{"compound": "Zn3Se2Te", "space_group": "I-4m2", "method": "DFT (PBEsol)", "remark": "doubtful", "static dielectric constant": 11.0}
{"compound": "U2Mn", "space_group": "P6/mmm", "method": "DFT (PBEsol)", "longitudinal speed of sound in a polycrystal [km/s]": 4.300, "transverse speed of sound in a polycrystal [km/s]": 2.518, "elastic Debye temperature [K]": 330.4}
{"compound": "C6H4F8N2O6", "space_group": "P-1", "system": "at 2 GPa", "method": "HSE06+D3", "computed smallest direct gap [eV]": 6.307}
{"compound": "SrCaNI", "space_group": "P-6m2", "method": "DFT (PBEsol)", "electron effective mass [electron masses]": 0.63}
{"compound": "carbon dioxide", "space_group": "P42/mnm", "system": "under 1 GPa", "method": "SCAN+rVV10", "computed smallest direct gap [eV]": 7.811}
{"compound": "In4AlP3As2", "space_group": "I-4m2", "method": "DFT (PBEsol)", "remark": "without LO-TO splitting", "highest zone-center phonon [cm⁻¹]": 356}
{"compound": "palmierite-type Ba3Nb2O8", "system": "ε_biax = +1% in the (0001) plane", "method": "r2SCAN meta-GGA", "electron effective mass [electron masses]": 0.45}
{"compound": "Mg2Y3", "space_group": "P4/mmm", "system": "at 6 GPa", "method": "r2SCAN meta-GGA", "volume [Å³ per atom]": 25.7}
{"compound": "Na2CaHfTe4", "space_group": "P2/m", "system": "ε_biax = -1% in the (010) plane", "method": "HSE06 hybrid DFT", "computed smallest direct gap [eV]": 0.945, "energy relative to the unstrained cell [meV/atom]": 1.228, "mean in-plane stress, positive in tension [GPa]": -0.652}
{"compound": "MoV2Te4", "space_group": "C2/m", "method": "DFT (PBEsol)", "remark": "doubtful", "mean distance from the Mo site to its 8 nearest neighbours [Å]": 2.749}
{"compound": "KB2SbO6", "space_group": "R-3", "method": "DFT-LDA", "remark": "doubtful", "hole mass (harmonic mean over directions) [m_e]": 3.080}
{"compound": "Rb2CsNbO4", "space_group": "I-42m", "system": "+4.5% shear strain between [001] and [100]", "method": "evGW0@r2SCAN", "computed band gap [eV]": 5.47}
{"compound": "BaRu2SiP", "space_group": "I4mm", "system": "-1% strain applied along the [001] axis", "method": "HSE06 hybrid DFT", "volume [Å³ per atom]": 19.7}
{"compound": "TiZr3S6Se2", "space_group": "R-3m", "method": "r2SCAN meta-GGA", "computed band gap [eV]": 0.16}
{"compound": "VPt3", "space_group": "Pm-3m", "system": "at 3 GPa", "method": "r2SCAN meta-GGA", "volume [Å³ per atom]": 14.8, "measured": "VPt3 (Pm-3m) at ambient pressure: volume 14.59 Å³/atom (diffraction)"}
{"compound": "bismuth(III) fluoride", "space_group": "P63/mmc", "method": "HSE06 hybrid DFT", "computed smallest direct gap [eV]": 6.792, "median energy of the optical transitions [eV]": 9.472}
{"compound": "Cd2SnSSe2", "space_group": "P-3m1", "method": "HSE06 hybrid DFT", "remark": "doubtful", "computed smallest direct gap [eV]": 1.228}
{"compound": "Ga2AlPAs2", "space_group": "P3m1", "method": "r2SCAN+D4", "remark": "doubtful: it includes the strain energy of another functional's geometry", "formation energy [eV per atom]": -0.52}
{"compound": "Sc5FePd4", "space_group": "P4/mmm", "method": "r2SCAN+rVV10", "volume [Å³ per atom]": 17.0}
{"compound": "Cd3ZnSe3Te", "space_group": "Pmm2", "method": "MACE-MPA-0 (machine-learned potential)", "volume [Å³ per atom]": 30.1}
{"compound": "Mg4CdZnS6", "space_group": "P2/m", "system": "under 8 GPa", "method": "r2SCAN meta-GGA", "electron effective mass [electron masses]": 0.33}
{"compound": "C14H8O2", "space_group": "P21/c", "system": "at 1 GPa", "method": "r2SCAN meta-GGA", "electron effective mass [electron masses]": 2.69}
{"compound": "Y3TiCo8", "space_group": "R3m", "method": "PET-OMat-S (machine-learned potential)", "lowest optical phonon at the zone centre (negative if imaginary) [cm⁻¹]": 66.62}
{"compound": "Al5Ga3N6Sb2", "space_group": "Cm", "method": "r2SCAN meta-GGA", "volume [Å³ per atom]": 14.3}